Mo2SSe3 in P-3m1 by PBE+D3(BJ) → polycrystalline shear modulus in the Voigt-Reuss-Hill approximation 42.12 GPa, isotropic Young's modulus in the Voigt–Reuss–Hill (VRH) scheme 101.3 GPa, elastic stiffness constant C11 196.1 GPa, elastic stiffness constant C12 43.74 GPa, elastic stiffness constant C13 12.50 GPa
Sr2NbZrO6 in P4/mmm by SevenNet-0 (machine-learned potential) → polycrystalline shear modulus in the Voigt-Reuss-Hill approximation 71.49 GPa, isotropic Young's modulus in the Voigt–Reuss–Hill (VRH) scheme 186.2 GPa
GeTe in No. 62 by rVV10 → polycrystalline shear modulus in the Voigt-Reuss-Hill approximation 22.29 GPa, isotropic Young's modulus in the Voigt–Reuss–Hill (VRH) scheme 52.65 GPa, Poisson's ratio from the Hill-averaged bulk and shear moduli 0.181 [observed: GeTe (R3m): shear modulus = 20 GPa (resonant ultrasound spectroscopy at room temperature), Poisson's ratio = 0.27 (resonant ultrasound spectroscopy at room temperature); GeTe (rhombohedral, R3m): Young's modulus = 58.5 GPa (ceramic, 300 K, derived from ultrasonic sound velocities)]
ZrGeTe in No. 129 by PBE+D3(BJ) → polycrystalline shear modulus in the Voigt-Reuss-Hill approximation 64.99 GPa, isotropic Young's modulus in the Voigt–Reuss–Hill (VRH) scheme 159.8 GPa, elastic stiffness constant C11 168.1 GPa, elastic stiffness constant C12 68.61 GPa, elastic stiffness constant C13 70.70 GPa, elastic stiffness constant C33 133.4 GPa
Zr4TiN5 in R-3m by PET-OMat-S (machine-learned potential) → polycrystalline shear modulus in the Voigt-Reuss-Hill approximation 135.1 GPa, isotropic Young's modulus in the Voigt–Reuss–Hill (VRH) scheme 341.3 GPa, elastic stiffness constant C11 405.1 GPa, elastic stiffness constant C12 142.1 GPa, elastic stiffness constant C13 167.9 GPa, elastic stiffness constant C33 393.7 GPa
fluorite MgF2 in No. 225 by DFT (PBE) → polycrystalline shear modulus in the Voigt-Reuss-Hill approximation 33.54 GPa, isotropic Young's modulus in the Voigt–Reuss–Hill (VRH) scheme 91.02 GPa, elastic stiffness constant C11 268.8 GPa, elastic stiffness constant C12 24.76 GPa, elastic stiffness constant C44 8.32 GPa [observed: MgF2 (P42/mnm): shear modulus = 54.7 GPa (298 K, ultrasonic pulse superposition), Young's modulus = 110 GPa]
Ru2FePb in No. 225 by SevenNet-l3i5 (machine-learned potential) → polycrystalline shear modulus in the Voigt-Reuss-Hill approximation 36.91 GPa, isotropic Young's modulus in the Voigt–Reuss–Hill (VRH) scheme 102.4 GPa, elastic stiffness constant C11 180.0 GPa, elastic stiffness constant C12 136.8 GPa, elastic stiffness constant C44 52.89 GPa, Poisson's ratio from the Hill-averaged bulk and shear moduli 0.387
Ag2AuSn in No. 6 by MACE-MPA-0 (machine-learned potential) → polycrystalline shear modulus in the Voigt-Reuss-Hill approximation 14.95 GPa, isotropic Young's modulus in the Voigt–Reuss–Hill (VRH) scheme 41.94 GPa
LiAsSe2 in No. 166 by DFT (PBE) → polycrystalline shear modulus in the Voigt-Reuss-Hill approximation 29.70 GPa, isotropic Young's modulus in the Voigt–Reuss–Hill (VRH) scheme 72.74 GPa, elastic stiffness constant C11 101.9 GPa, elastic stiffness constant C12 23.94 GPa, elastic stiffness constant C13 21.42 GPa
GaVC2 in No. 8 by PET-OMAD-S (machine-learned potential) → polycrystalline shear modulus in the Voigt-Reuss-Hill approximation 58.25 GPa, isotropic Young's modulus in the Voigt–Reuss–Hill (VRH) scheme 156.8 GPa, Poisson's ratio from the Hill-averaged bulk and shear moduli 0.346, vL (polycrystal) 6.986 km s⁻¹, polycrystalline shear wave velocity 3.390 km s⁻¹, Debye temperature derived from elastic moduli 497.5 K
L12 TiCo3 in No. 221 by EAM (force field) → polycrystalline shear modulus in the Voigt-Reuss-Hill approximation 56.26 GPa, isotropic Young's modulus in the Voigt–Reuss–Hill (VRH) scheme 150.6 GPa, elastic stiffness constant C11 192.0 GPa, elastic stiffness constant C12 137.0 GPa, elastic stiffness constant C44 90.52 GPa, Poisson's ratio from the Hill-averaged bulk and shear moduli 0.338
gamma-ZnCl2 by DFT (LDA) → polycrystalline shear modulus in the Voigt-Reuss-Hill approximation 13.08 GPa, isotropic Young's modulus in the Voigt–Reuss–Hill (VRH) scheme 35.45 GPa, elastic stiffness constant C11 82.82 GPa, elastic stiffness constant C12 16.54 GPa, elastic stiffness constant C13 33.09 GPa
Mg4Cd4S5Se3 in No. 160 by PET-OMat-S (machine-learned potential) → polycrystalline shear modulus in the Voigt-Reuss-Hill approximation 16.79 GPa, isotropic Young's modulus in the Voigt–Reuss–Hill (VRH) scheme 45.30 GPa, elastic stiffness constant C11 74.51 GPa, elastic stiffness constant C12 41.83 GPa, elastic stiffness constant C13 33.94 GPa, elastic stiffness constant C33 81.16 GPa
Ba2LaCo3O7 in No. 47 by PET-OMat-S (machine-learned potential) → polycrystalline shear modulus in the Voigt-Reuss-Hill approximation 55.46 GPa, isotropic Young's modulus in the Voigt–Reuss–Hill (VRH) scheme 141.7 GPa
TiMoCu2 in No. 99 by EAM (force field) (remark: doubtful: it relaxed to a cell whose proportions differ from the given one's by over 8%) → polycrystalline shear modulus in the Voigt-Reuss-Hill approximation 57.21 GPa, isotropic Young's modulus in the Voigt–Reuss–Hill (VRH) scheme 149.2 GPa, elastic stiffness constant C11 185.7 GPa, elastic stiffness constant C12 110.7 GPa, elastic stiffness constant C13 103.3 GPa, elastic stiffness constant C33 147.2 GPa
MgGeN2 in No. 160 by PET-MAD-S 1.6 (machine-learned potential) → polycrystalline shear modulus in the Voigt-Reuss-Hill approximation 82.12 GPa, isotropic Young's modulus in the Voigt–Reuss–Hill (VRH) scheme 205.3 GPa, elastic stiffness constant C11 273.8 GPa, elastic stiffness constant C12 85.19 GPa, elastic stiffness constant C13 47.22 GPa, elastic stiffness constant C33 323.9 GPa